hexagonal lanthanum oxysulphide (space group #164)
functional: r²SCAN
remark: without LO-TO splitting
maximum zone-center phonon frequency (no LO-TO splitting): 408 1/cm

BaF6O4Zr3 (space group #225)
functional: r²SCAN
phonon free energy at 50 K: 59 meV per atom
phonon free energy at 100 K: 58 meV per atom
phonon free energy at 200 K: 49 meV per atom
phonon free energy at 298 K: 32 meV per atom
phonon free energy at 600 K: -58 meV per atom
phonon free energy at 1000 K: -234 meV per atom

CsF5PdRb2 (space group #127)
functional: r²SCAN
phonon free energy at 50 K: 33 meV per atom
phonon free energy at 100 K: 27 meV per atom
phonon free energy at 200 K: 3 meV per atom
phonon free energy at 298 K: -30 meV per atom
phonon free energy at 600 K: -176 meV per atom
phonon free energy at 1000 K: -427 meV per atom

51R-carborundum
functional: r²SCAN
clamped-ion dielectric permittivity ε(∞): 6.61
ionic dielectric constant: 3.32
refractive index n: 2.57
double refraction: 0.040
sub-bandgap reflectance: 0.194
high-frequency polarizability α∞: 3.21 Å³ per formula unit
measured: SiC (hexagonal (synthetic moissanite), P63mc): size of the birefringence 0.043 (single crystal, at 589 nm); SiC (phase not stated): electronic permittivity 6.7 (table mostly at 300 K), refractive index 2.64 (at 632 nm)

CrMn3O8 (space group #186)
functional: r2SCAN+U and HSE06
wavenumber of the highest-lying longitudinal polar phonon: 743 1/cm

Zn3Ti2O7 (space group Cmc21), holes
functional: r2SCAN + SOC
peak thermoelectric power factor per relaxation time at 300 K: 12 ×10¹⁰ W/(m K² s)
peak thermoelectric power factor per relaxation time at 600 K: 23 ×10¹⁰ W/(m K² s)
peak thermoelectric power factor per relaxation time at 900 K: 26 ×10¹⁰ W/(m K² s)

AgAsO3 (space group #148), mobile holes (h⁺)
functional: HSE06 + SOC
peak thermoelectric power factor per relaxation time at 300 K: 35 ×10¹⁰ W/(m K² s)
peak thermoelectric power factor per relaxation time at 600 K: 61 ×10¹⁰ W/(m K² s)
peak thermoelectric power factor per relaxation time at 900 K: 67 ×10¹⁰ W/(m K² s)

Mg3VO4 (space group Cmmm)
functional: r2SCAN+U
formation energy from the elements: -2.81 eV/atom

InMg2N4P (space group #31), calculated at 600 K
functional: r²SCAN
lattice thermal conductivity κL of an individual 100 nm crystallite along the a axis: 7.2 W/m-K
phonon thermal conductivity in the b direction inside one 100 nm grain: 4.7 W/m-K
κL ∥ c (within one 100 nm grain): 6.3 W/m-K

YScIn2O6 (space group R3)
functional: r²SCAN
powder d_eff: 1.17 pm/V
maximum SHG coefficient d for parallel pump and harmonic polarizations: 1.78 pm/V
Miller δ: 0.035 pm/V

BaSn2F6 (space group C2/c), electrons
functional: r2SCAN + SOC
Seebeck coefficient (1e+18 cm⁻³ doping, 300 K): -647 μV K⁻¹
Seebeck coefficient (1e+19 cm⁻³ doping, 300 K): -449 μV K⁻¹
Seebeck coefficient (1e+20 cm⁻³ doping, 300 K): -256 μV K⁻¹
Seebeck coefficient (1e+21 cm⁻³ doping, 300 K): -85 μV K⁻¹

S2Zr9 (space group #141)
functional: r²SCAN
remark: without LO-TO splitting
maximum zone-center phonon frequency (no LO-TO splitting): 358 1/cm

Ag3InLa3Mg2 (space group #38)
functional: r²SCAN
plasma energy ħω_p: 3.0 eV
⟨v_F²⟩^(1/2): 0.31 ×10⁶ m/s
DOS at EF summed over both spin channels: 0.95 per eV per atom
electron-phonon coupling strength: 0.65
transport electron-phonon coupling constant: 0.67
phonon energy ħω where cumulative λtr(ω) reaches λtr/2: 8.1 meV

YCoC (space group P42/mmc)
functional: r²SCAN
Y RMS displacement per axis at 298 K: 0.071 Å
Co RMS displacement per axis at 298 K: 0.077 Å
C RMS displacement per axis at 298 K: 0.073 Å

molybdic anhydride (space group #33), calculated at 600 K
functional: r²SCAN
lattice thermal conductivity κL of an individual 100 nm crystallite along the a axis: 2.3 W/m-K
phonon thermal conductivity in the b direction inside one 100 nm grain: 2.0 W/m-K
κL ∥ c (within one 100 nm grain): 4.0 W/m-K

CdCsDySe3 (space group #63), calculated at 600 K
functional: r2SCAN+rVV10
median speed of the phonons responsible for heat conduction along the easiest heat-flow direction: 1.2 km s⁻¹
median τph (heat carriers, highest-κ direction): 4.1 ps

CdCsErTe3 (space group #63)
functional: r²SCAN
rms displacement of Er along one axis at 0 K: 3.9 pm
rms displacement of Er along one axis at 300 K: 11.8 pm

KLaNaNbO5 (space group #129)
functional: r²SCAN
cell volume per atom: 15.4 Å^3/atom
measured: volume 15.55 Å³/atom (diffraction)

CaLaAsSe (space group R3m), at 300 K
functional: r2SCAN+rVV10
50% thermal conductivity accumulation frequency at 100 nm grain size: 75 1/cm
90% thermal conductivity accumulation frequency at 100 nm grain size: 145 1/cm

antiperovskite lithium oxide bromide (space group #221)
functional: r²SCAN
average on-site force constant of Li: 52 N/m
average on-site force constant of O: 127 N/m
average on-site force constant of Br: 59 N/m

half-Heusler NiSbY, mobile holes (h⁺)
functional: r2SCAN + SOC
remark: The undoped crystal's own electrons and holes change the coefficient by 10 μV/K or more up to 10¹⁹ per cm³ at 600 K and up to 10²⁰ at 900 K, and the second set's often at heavier doping and lower temperature too. Those values hang on the gap, and on giving electrons and holes the same relaxation time. HSE06 gives these bands a gap of 0.39 eV
peak thermoelectric power factor per relaxation time at 300 K for a thermopower magnitude of 100 μV/K or more: 7.9 ×10¹⁰ W/(m K² s)

Al2GeO5 (space group #58), mobile holes (h⁺)
functional: r2SCAN + SOC
Seebeck coefficient (1e+18 cm⁻³ doping, 600 K): 751 μV K⁻¹
Seebeck coefficient (1e+19 cm⁻³ doping, 600 K): 552 μV K⁻¹
Seebeck coefficient (1e+20 cm⁻³ doping, 600 K): 355 μV K⁻¹
Seebeck coefficient (1e+21 cm⁻³ doping, 600 K): 165 μV K⁻¹

ScAl(BO3)2 (space group R-3), holes
functional: HSE06 + SOC
Seebeck coefficient (1e+18 cm⁻³ doping, 600 K): 797 μV K⁻¹
Seebeck coefficient (1e+19 cm⁻³ doping, 600 K): 599 μV K⁻¹
Seebeck coefficient (1e+20 cm⁻³ doping, 600 K): 403 μV K⁻¹
Seebeck coefficient (1e+21 cm⁻³ doping, 600 K): 225 μV K⁻¹

ordered Mg0.5Cd0.5Te (space group #160)
functional: r2SCAN + SOC
ni(900 K): 8.4e+14 cm⁻³